compound	space group	system	method	remark	result	measured
SnZrO4	Pmmm	temperature: 300	Boltzmann equation in r2SCAN	-	average lattice thermal conductivity at 300 K from the Boltzmann transport equation with r2SCAN 23.63 W/(m·K); lowest directional κL at 300 K (r2SCAN) 20.1 W/(m·K); highest-to-lowest directional ratio of lattice thermal conductivity κl at 300 K obtained by solving the BTE with r2SCAN force constants 1.51; r2SCAN Boltzmann-equation mean phonon linewidth relative to frequency at 300 K 1.34 %; off-diagonal share of the lattice thermal conductivity at 300 K from r2SCAN Boltzmann transport 2.10 %	-
AlCuLi2	F-43m	-	DFT-r2SCAN	-	crystal density 3.18 g/cm³; energy above the lowest-energy combination of other phases 12 meV atom⁻¹; atomisation energy per atom 2.83 eV atom⁻¹; N(EF) 0.32 per eV per atom	-
TiCu4Se4	R3m	temperature: 300	Boltzmann equation in PET-MAD, on a structure that the potential relaxed and DFT didn't	-	average phonon thermal conductivity at 300 K from Boltzmann transport with an ML potential 1.49 W/(m·K); maximum directional lattice thermal conductivity κ_lat at T = 300 K (BTE with MLIP force constants) 1.64 W/(m·K); κL along the lowest-κ direction at 300 K (MLIP, BTE) 1.19 W/(m·K); MLIP-based Boltzmann-transport lattice thermal conductivity anisotropy (highest/lowest direction) at 300 K 1.37; mean phonon thermal conductivity κph at 300 K for isotopically pure material (Boltzmann transport, machine-learned force field) 1.51 W/(m·K); average phonon linewidth as a percentage of frequency at 300 K from a BTE calculation with a machine learning potential (MLP) 4.91 %	-
platinum monoboride	P63/mmc	(21-32)-oriented surface	DFT-r2SCAN	perhaps lowered by a distortion	surface energy per unit area 0.45 J/m^2	-
TlLa2NbMo2O12	P-1	-	DFT-r2SCAN	-	atomic volume 15.2 Å3/atom	-
Sn2Au3Ge3As6	I-43m	-	DFT-r2SCAN	-	atomic volume 22.6 Å3/atom	-
Bi2NbRb7Sb2	Imma	-	r2SCAN+rVV10	-	crystal density 3.85 g/cm³; energy above the lowest-energy combination of other phases 117 meV atom⁻¹; atomisation energy per atom 2.32 eV atom⁻¹	-
Ni7O10	P2/m	-	r2SCAN+U	-	crystal density 5.56 g/cm³; energy above the lowest-energy combination of other phases 52 meV atom⁻¹	-
ScCsSe2	R-3m	-	DFT-HSE06	-	calculated min. direct gap 2.93 eV	-
AlZn2CuPd2	P4/mmm	-	DFT-r2SCAN	-	median-to-maximum ratio of the plasma frequencies along the three principal axes 1; solar absorptance αs (flat surface) 21 %; light transmittance τv of a layer of thickness 10 nm under daylight illumination 56 %; localized surface plasmon resonance quality factor −ε1/ε2 at 800 nm 3.61; R(800 nm) 91 %; reflectivity difference ΔR between polarisations at λ = 800 nm 2 points	-
Rb2GeBr6	Fm-3m	-	r2SCAN+rVV10	-	bulk modulus 18 GPa	-
lanthanum borogermanate stillwellite	P31	-	DFT-r2SCAN	-	heat of formation -2.78 eV atom⁻¹	-
Tl2PdAs4Se6S2	C2/m	(010) surface	r2SCAN+rVV10	perhaps lowered by a distortion	surface energy per unit area 0.33 J/m^2	-
AlNd2O3	Immm	-	DFT-PBEsol	-	heat of formation -2.64 eV atom⁻¹	-
TiCuGd2O6	P21/m	-	HSE06, on the structure from r2SCAN+U	-	ε_inf 4.96	-
GdAlTeO6	P-31c	-	DFT-r2SCAN	-	crystal density 6.20 g/cm³; energy above the lowest-energy combination of other phases -11 meV atom⁻¹; atomisation energy per atom 5.55 eV atom⁻¹	-
CuMgAs	I-4c2	temperature: 600, bands: hse06, doping: 21	r2SCAN's bands fitted to HSE06's (with spin-orbit coupling)	-	bandgap of the input band structure (HSE06 with spin-orbit coupling, negative if the bands overlap) 0.72 eV	-
wurtzite gallium antimonide	P63mc	-	DFT-HSE06	-	calculated bandgap energy 0.74 eV	GaSb (P63mc): band gap = 0.84 eV (nanostructure, monochromated valence EELS onset)
Ni3Co2Ti4ScLi3Ge5	P1	-	r2SCAN+rVV10	-	shear modulus of elasticity 94 GPa; Young's modulus E 232 GPa	-
GaCd2Mg4Li	I4/mcm	(411)-oriented surface	DFT-r2SCAN	-	surface energy per unit area 0.69 J/m^2	-
ZnBe6Cu6	I4/mmm	-	DFT-r2SCAN	-	charge-current spin polarization Pj (majority spin positive) 0.00 %; minimum plasma energy ħω_p over all directions 7.77 eV; largest plasma energy ħω_p along any direction 8.59 eV; ρλ figure of merit 7.8 10⁻¹⁶ Ω m²; resistivity–mean free path product along the most favorable axis 7.2 10⁻¹⁶ Ω m²; worst-axis ρλ product 9.5 10⁻¹⁶ Ω m²	-
Cd2GeTe4	I-4	-	DD-RSH-CAM with spin-orbit coupling	-	calculated bandgap energy 1.16 eV	-
Bi5MgLa3	P63/mcm	-	DFT-r2SCAN	-	shear modulus of elasticity 13.4 GPa; Young's modulus E 37 GPa	-
Lu2CaO4	Pnma	(100)-oriented surface	DFT-r2SCAN	-	surface energy per unit area 1.21 J/m^2	-
Sc5BiSe4	Immm	(001)-oriented surface	DFT-r2SCAN	-	surface energy per unit area 0.56 J/m^2	-
BaO3	Aea2	-	DFT-r2SCAN	-	bulk modulus 54 GPa	-
CsSb2O6	Fd-3m	-	r2SCAN+rVV10	-	charge-current spin polarization Pj (majority spin positive) -100 %; rms Fermi velocity 1.21 10⁵ m/s; minimum plasma energy ħω_p over all directions 0.71 eV; ρλ figure of merit 125.2 10⁻¹⁶ Ω m²; resistivity–mean free path product along the most favorable axis 125.2 10⁻¹⁶ Ω m²; worst-axis ρλ product 125.2 10⁻¹⁶ Ω m²	-
BaSrW2O2N4	Pc	(101) surface	DFT-r2SCAN	may be polar	surface energy per unit area 1.81 J/m^2	-
Ni3Be2O8	R-3m	-	r2SCAN+U+rVV10	-	crystal density 5.00 g/cm³; energy above the lowest-energy combination of other phases 240 meV atom⁻¹	-
MgAg2GeS4	I-42m	(001)-oriented surface	DFT-r2SCAN	-	surface energy per unit area 0.37 J/m^2	-
KUS3	I4/mcm	-	DFT-r2SCAN	-	heat of formation -1.64 eV atom⁻¹	-
La2Se3O10	C2/c	-	DFT-r2SCAN	-	crystal density 4.99 g/cm³; atomisation energy per atom 4.85 eV atom⁻¹	-